{"compound": "marcasite-type FeSe₂", "space_group": "Pnnm, no. 58", "method": "HSEsol", "formation energy [eV per atom]": -0.3, "measured": "formation enthalpy -0.3755 eV/atom (powder, 298.15 K, assessed thermochemical data)"}
{"compound": "SrIn2As2", "space_group": "P63/mmc", "method": "rev-vdW-DF2", "volume [Å³ per atom]": 29}
{"compound": "Cd2SnO4", "space_group": "Pbam", "method": "BEEF-vdW", "volume [Å³ per atom]": 13, "measured": "volume 12.51 Å³/atom (diffraction)"}
{"compound": "orthorhombic Co₂Si", "method": "optB86b-vdW", "lattice constant a [Å]": 4.850, "lattice constant b [Å]": 3.692, "lattice constant c [Å]": 7.011, "measured": "a = 4.918, b = 3.738, c = 7.109 Å (diffraction, on the paper's own axes)"}
{"compound": "monoclinic K₂SiO₃", "space_group": "P2₁/c, no. 14", "method": "r2SCAN", "volume [Å³ per atom]": 17, "measured": "volume 16.80 Å³/atom (diffraction)"}
{"compound": "c-Hf₃N₄", "method": "PBEsol", "formation energy [eV per atom]": -1.7}
{"compound": "Nd2Ti2O7", "space_group": "P21", "method": "PBE", "volume [Å³ per atom]": 13, "measured": "volume 12.26 Å³/atom (293 K, diffraction)"}
{"compound": "B2 FeAl", "method": "PBE0", "formation energy [eV per atom]": -0.2, "measured": "formation enthalpy -51.1 kJ/mol (298 K)"}
{"compound": "NaCl-type TmAs", "method": "rev-vdW-DF2", "lattice constant a [Å]": 5.700, "measured": "a = 5.719 Å (NaCl structure)"}
{"compound": "trigonal strontium cadmium antimonide SrCd₂Sb₂", "space_group": "P-3m1, no. 164", "system": "lattice parameters and atomic positions from r2SCAN+rVV10", "method": "G₀W₀@HSE06", "computed least direct gap [eV]": 0.81}
{"compound": "orthorhombic barium thulium copper oxide BaTm₂CuO₅", "space_group": "Pnma, no. 62", "method": "r²SCAN0", "remark": "in its own antiferromagnetic order; 4f moments left out", "magnetic moment [μB per atom]": 0.0}
{"compound": "B2 TiNi", "method": "PBE", "volume [Å³ per atom]": 14, "measured": "TiNi (P21/m): volume 13.73 Å³/atom (diffraction)"}
{"compound": "cubic BAs", "space_group": "F-43m, no. 216", "method": "PBEsol, harmonic, on the crystal relaxed again in that", "remark": "without LO-TO splitting", "highest zone-center phonon [cm⁻¹]": 690, "measured": "highest zone-centre phonon 698 cm⁻¹ (zinc blende, single crystal, 294 K, Raman spectroscopy)"}
{"compound": "chalcopyrite CdGeP₂", "space_group": "I-42d, no. 122", "method": "PBEsol", "static dielectric constant": 15, "measured": "static permittivity 12.02 (chalcopyrite)"}
{"compound": "orthorhombic erbium iron oxide ErFeO₃", "space_group": "Pnma, no. 62", "method": "r²SCANh", "volume [Å³ per atom]": 11, "measured": "volume 11.15 Å³/atom (diffraction)"}
{"compound": "hexagonal HoMnO₃", "space_group": "P6₃cm, no. 185", "method": "MS2", "isotropic shear modulus [GPa]": 77.4, "isotropic Young's modulus [GPa]": 202, "isotropic Poisson's ratio": 0.306, "elastic constant C11 [GPa]": 237, "elastic constant C12 [GPa]": 120, "elastic constant C13 [GPa]": 134}
{"compound": "tetragonal Ba₃InS₄Cl", "space_group": "I4/mcm, no. 140", "method": "RPBE", "computed band gap [eV]": 2.9}
{"compound": "rutile NiF₂", "method": "optB86b-vdW", "volume [Å³ per atom]": 11, "measured": "volume 11.12 Å³/atom (diffraction)"}
{"compound": "ilmenite NiTiO3", "space_group": "R-3", "method": "BEEF-vdW", "computed band gap [eV]": 1.4}
{"compound": "Ti2AlC MAX phase", "space_group": "P63/mmc", "method": "vdW-DF-cx", "isotropic shear modulus [GPa]": 119, "isotropic Young's modulus [GPa]": 279, "isotropic Poisson's ratio": 0.178, "elastic constant C11 [GPa]": 315, "elastic constant C12 [GPa]": 65.0, "elastic constant C13 [GPa]": 64.7, "measured": "shear modulus 118.8 GPa (polycrystal, 298 K, resonant ultrasound spectroscopy), Young's modulus 277.6 GPa (polycrystal, 298 K, resonant ultrasound spectroscopy), Poisson's ratio 0.19"}
{"compound": "rock salt CeN", "method": "vdW-DF3-opt2", "formation energy [eV per atom]": -1.6, "measured": "formation enthalpy -78 kcal/mol (298 K)"}
{"compound": "CsBi4Te6", "space_group": "C2/m", "method": "r²SCAN, corrected for spin-orbit coupling", "formation energy [eV per atom]": -0.4}
{"compound": "Hf₂SnC MAX phase", "method": "revPBE", "elastic constant C33 [GPa]": 229, "elastic constant C44 [GPa]": 90.4, "elastic constant C66 [GPa]": 87.6}
{"compound": "skutterudite CeRu₄Sb₁₂", "method": "revPBE+D3", "lattice constant a [Å]": 9.205, "measured": "a = 9.266 Å (X-ray diffraction)"}
{"compound": "orthorhombic CrC₆O₆", "space_group": "Pnma, no. 62", "method": "r²SCAN0", "lattice constant a [Å]": 11.657, "lattice constant b [Å]": 11.027, "lattice constant c [Å]": 6.295, "measured": "a = 11.474, b = 10.894, c = 6.189 Å (11 K, diffraction, on the paper's own axes)"}
{"compound": "yellow-phase CsPbI₃", "system": "lattice parameters and atomic positions from r2SCAN+rVV10", "method": "r²SCANh", "computed least direct gap [eV]": 3.39}
{"compound": "orthorhombic barium tin sulfide BaSn₂S₅", "space_group": "Pccn, no. 56", "method": "r2SCAN", "cohesive energy [eV per atom]": 3.91}
{"compound": "red bronze KMo3O9", "space_group": "C2/m", "method": "r²SCAN+D4", "formation energy [eV per atom]": -2.2}
{"compound": "cubic manganese vanadium oxide MnV₂O₄", "space_group": "Fd-3m, no. 227", "method": "r²SCAN+D3", "remark": "D3 may have made this false", "bulk modulus [GPa]": 181}
{"compound": "tetragonal BaO2", "space_group": "I4/mmm", "method": "revPBE+D3", "remark": "of the electrons alone, at long wavelengths", "refractive index": 1.87, "birefringence": 0.0557, "measured": "refractive index 1.775 (at 589 nm, middle principal value)"}
{"compound": "γ'-MoC", "space_group": "P63/mmc", "method": "r²SCAN0", "formation energy [eV per atom]": 0.2, "measured": "MoC (phase not stated): formation enthalpy -2 kcal/mol (298 K)"}
{"compound": "NaFeO2", "space_group": "Pna21", "method": "BEEF-vdW", "volume [Å³ per atom]": 14, "measured": "volume 13.60 Å³/atom (diffraction)"}